First-principles data

crystal & space group & method & formation energy per atom [eV/atom] & expt. \\
\hline
AgInS$_2$ (AIS) & Fd$\bar{3}$m, #227 & r²SCAN & -0.5 & - \\
InGeSi & C2/m, #12 & r²SCAN & 0.0 & - \\
BaIrO$_4$ & P1, #1 & r²SCAN & -1.6 & - \\
SrCuZnF$_7$ & P2$_1$/c, #14 & HSE06 & -2.6 & - \\
LaAsSe & C2/m, #12 & r²SCAN+rVV10 & -1.8 & - \\
ScVMoO$_7$ & P2$_1$/c, #14 & r²SCAN+rVV10 & -2.7 & - \\
ZrSi$_3$ & P4/mmm, #123 & r²SCAN & -0.2 & - \\
rock-salt magnesium selenide & - & r²SCAN+rVV10 & -1.5 & formation enthalpy -293 kJ/mol (powder, tabulated experimental enthalpy) \\
TcClF$_3$ & Imm2, #44 & r²SCAN+rVV10 & -2.0 & - \\
Ba$_2$TiSiP$_4$ & I$\bar{4}$, #82 & r²SCAN & -0.9 & - \\
Zn2SiO3Se & I4/mmm & r²SCAN+rVV10 & -2.0 & - \\
HfTa$_2$SiB$_2$O$_{12}$ & I4$_1$md, #109 & HSE06 & -2.9 & - \\
WRh3As5 & P21/m & r²SCAN+rVV10 & -0.4 & - \\
InMo3S3 & P63/m & r²SCAN+rVV10 & -0.6 & - \\
NbAuSn$_2$ & P$\bar{3}$, #147 & r²SCAN & -0.1 & - \\
In2Ta2O5 & Cmcm & r²SCAN & -2.3 & - \\
ScSnSbS$_5$ & P6$_3$mc, #186 & r²SCAN+rVV10 & -0.8 & - \\
Zr$_5$O$_3$ & P$\bar{6}$2m, #189 & r²SCAN & -2.1 & - \\
NiMnPtO$_5$ & P$\bar{1}$, #2 & r²SCAN+U & -1.2 & - \\
Zn$_2$HfO$_4$ & Cc, #9 & r²SCAN & -2.5 & - \\
YTa$_3$N$_6$ & R3, #146 & r²SCAN & -1.4 & - \\
Cu3NiO4 & P-1 & r²SCAN+U & -0.9 & - \\
Cu$_2$HfO$_4$ & R$\bar{3}$m, #166 & r²SCAN & -1.7 & - \\
Cu$_2$PtRuO$_5$ & P2/m, #10 & r²SCAN & -0.7 & - \\
ScSbS$_3$ & P2$_1$/m, #11 & HSE06+D3 & -1.2 & - \\
TiFeRh$_2$ & Fm$\bar{3}$m, #225 & r²SCAN & -0.5 & - \\
NaWSi$_2$ & C2/m, #12 & r²SCAN & -0.2 & - \\
Bi$_2$FeTe$_5$ & P$\bar{3}$m1, #164 & r²SCAN+rVV10 & -0.1 & - \\
stibnite Sb2S3 & Pnma & r²SCAN+rVV10 & -0.3 & formation enthalpy -35.7 kcal/mol (291 K) \\
LaMg$_2$GaO$_5$ & C2/m, #12 & r²SCAN & -2.9 & - \\
HfZrPt$_6$ & R$\bar{3}$m, #166 & r²SCAN & -1.1 & - \\
AuInMoS4 & Pca21 & r²SCAN+rVV10 & -0.4 & - \\